First-principles data

| formula | space group | case | functional | remark | result | measured |
|---|---|---|---|---|---|---|
| In<sub>3</sub>Al<sub>4</sub>P<sub>4</sub>As<sub>3</sub> | R3m, #160 | at 4 GPa | HSE06 | - | frequency of the lowest Γ-point optical mode (negative values denote imaginary frequencies) 33.65 cm-1 | - |
| Ga2Al2PBi3 | Amm2 | - | PET-OMat-S (machine-learned potential) | - | compression modulus 43 GPa | - |
| In<sub>2</sub>GaAl<sub>2</sub>N<sub>5</sub> | I-4m2, #119 | - | PET-MAD-S 1.6 (machine-learned potential) | - | C44 123.4 GPa; Hill-averaged Poisson ratio 0.281; Vickers hardness (empirical model) 13.44 GPa; polycrystalline longitudinal elastic wave velocity v<sub>l</sub> 7.217 km/s; transverse wave speed c<sub>T</sub> in a polycrystalline solid 3.981 km/s; elastic Debye temperature θ<sub>D</sub> 568.8 K | - |
| PdMn<sub>3</sub>B<sub>2</sub> | Fmm2, #42 | - | r²SCAN | - | D(E) averaged from about 0.2 eV below to about 0.2 eV above E<sub>F</sub> 0.683 states/eV per atom; spin polarization near the Fermi level -46.65 %; maximum atom-resolved spin moment 3.296 μ_B | - |
| Rb<sub>2</sub>SrSnTe<sub>4</sub> | I-42m, #121 | - | r²SCAN | - | heat of formation -1.12 eV/atom | - |
| Ba<sub>4</sub>AsBiO | I4mm, #107 | - | GGA-PBEsol | - | direction-averaged hole mass m<sub>h</sub> (harmonic mean) 0.213 m₀; modulus of rigidity (Hill average) 18.45 GPa; Young's modulus (Voigt–Reuss–Hill average) 47.33 GPa; C11 61.85 GPa; C12 27.30 GPa | - |
| TaNbW<sub>4</sub>Mo<sub>2</sub> | P-4m2, #115 | - | r2SCAN+D3(BJ) | - | D(E) averaged from about 0.2 eV below to about 0.2 eV above E<sub>F</sub> 0.391 states/eV per atom | - |
| AlNH<sub>2</sub> | P3m1, #156 | - | r2SCAN+D3(BJ) | - | density 1.881 g/cc; mean nearest-neighbour distance 1.316 angstrom; unit-cell edge length a 3.126 angstrom; length of lattice vector c 4.486 angstrom; avg. 1NN shell distance (Al site) 1.604 angstrom | - |
| wurtz-stannite Ag<sub>2</sub>CdSiS<sub>4</sub> | - | +2.4% biaxial strain in the (010) plane, other dimensions held | r²SCAN | - | theoretical VBM–CBM gap 1.39 eV | unstrained Ag2CdSiS4 (Pmn21): band gap = 2.56 eV (powder, diffuse reflectance) |
| Ti<sub>2</sub>Mn<sub>2</sub>AlGa<sub>3</sub> | I4mm, #107 | - | MACE-MPA-0 (machine-learned potential) | - | heat of formation -0.33 eV/atom | - |
| ScNiCoIn | F-43m, #216 | - | GAM | without LO-TO splitting | highest Γ-point phonon frequency 264 cm-1 | - |
| B<sub>3</sub>AlP<sub>3</sub>Sb | Cm, #8 | - | SevenNet-l3i5 (machine-learned potential) | - | compression modulus 118 GPa | - |